DFT results

- SnTiMoS5Se (space group No. 8): rVV10 mean density of states in a window of roughly ±0.4 eV centred on E_F 0.490 states/eV per atom, Voigt–Reuss–Hill shear modulus 21.96 GPa, VRH Young's modulus 55.23 GPa, highest zone-center phonon frequency of the computed cell 347.0 cm^-1, Poisson's ratio ν_H in the Hill approximation 0.257
- YNiHgGe2 (yttrium nickel mercury germanide) (space group No. 119), under biaxial strain of +2.25% in the (001) plane: PBEsol+DMFT largest lasting magnetic moment of any d shell in the paramagnetic regime 0.025 μ_B, maximum equal-time d-shell moment 0.950 μ_B, quasiparticle mass renormalization 1.159
- V-Zn-Al compound VZnAl2 (space group No. 119): PBEsol+SOC mean density of states in a window of roughly ±0.2 eV centred on E_F 0.565 states/eV per atom
- 2H-TaSe2 (space group P63/mmc), -1.6% uniaxial strain along [1-100]: rVV10 V/N 22.9 Å^3/atom; vs expt.: unstrained TaSe2 (P63/mmc): volume 21.58 Å³/atom (diffraction)
- Ba-Ca-Zn compound BaCa2Zn2 (space group No. 65): HISS elastic Debye temperature θ_D 205.6 K
- K2CdGeO4 (space group No. 82): PBEsol lowest optical-branch frequency at the BZ center (negative for an imaginary mode) 77.19 cm^-1, mean electronic dielectric constant ε_∞ 3.295, zero-frequency electronic refractive index (directional average) 1.815, linear birefringence (e-ray index minus o-ray index) -0.029
- Ca2Mg2AsS2Cl (space group No. 44): WC enthalpy of formation -1.67 eV atom⁻¹
- BaTa2As2O11 (space group R-3m), -1.2% biaxial strain in the (11-20) plane: CAM-B3LYP calculated bandgap 7.61 eV
- La-Gd-Ga-Al compound LaGdGa2Al6 (space group No. 38): PBEsol LaGaAl3–GdGaAl3 mixing energy (I4mm endmembers as reference) 3.144 meV per atom, Poisson's ratio ν_H in the Hill approximation 0.338, isotropic aggregate V_P 4.770 km s⁻¹, transverse elastic wave velocity in the polycrystal 2.362 km s⁻¹, elastic Debye temperature θ_D 292.1 K
- AgGaGeSe4 (space group No. 82): PBEsol elastic Debye temperature θ_D 216.8 K
- Ga5N2As2Sb (space group No. 160): PBEsol V/N 18.8 Å^3/atom
- La2SbTe (space group No. 166): SG4 mean density of states in a window of roughly ±0.2 eV centred on E_F 0.445 states/eV per atom, average band velocity magnitude at E_F 6.077 10⁵ m/s, free-carrier plasma energy averaged over all directions 4.013 eV, intraband plasma frequency ω_p (E ∥ ab) 3.961 eV, c-axis Drude plasma frequency 4.116 eV, ρ_0λ averaged over transport directions 20.90 10⁻¹⁶ Ω m²
- CuRhS2 (space group R-3m): r2SCAN enthalpy of formation -0.48 eV atom⁻¹
- Mg3CdTe4 (space group P-43m), at 2 GPa: LDA calculated E_g (direct) 1.766 eV; vs expt.: Mg3CdTe4 (alloy, F-43m): band gap 2.8 eV (film)
- Sc-Al compound Sc3Al (space group No. 221): HSE06 mean density of states in a window of roughly ±0.2 eV centred on E_F 1.095 states/eV per atom, average band velocity magnitude at E_F 3.375 10⁵ m/s
- Zn-Al compound ZnAl3 (space group No. 139): PBEsol mean density of states in a window of roughly ±0.2 eV centred on E_F 0.371 states/eV per atom, average band velocity magnitude at E_F 14.33 10⁵ m/s, Voigt–Reuss–Hill shear modulus 27.78 GPa, VRH Young's modulus 74.95 GPa, c11 117.5 GPa, c12 71.36 GPa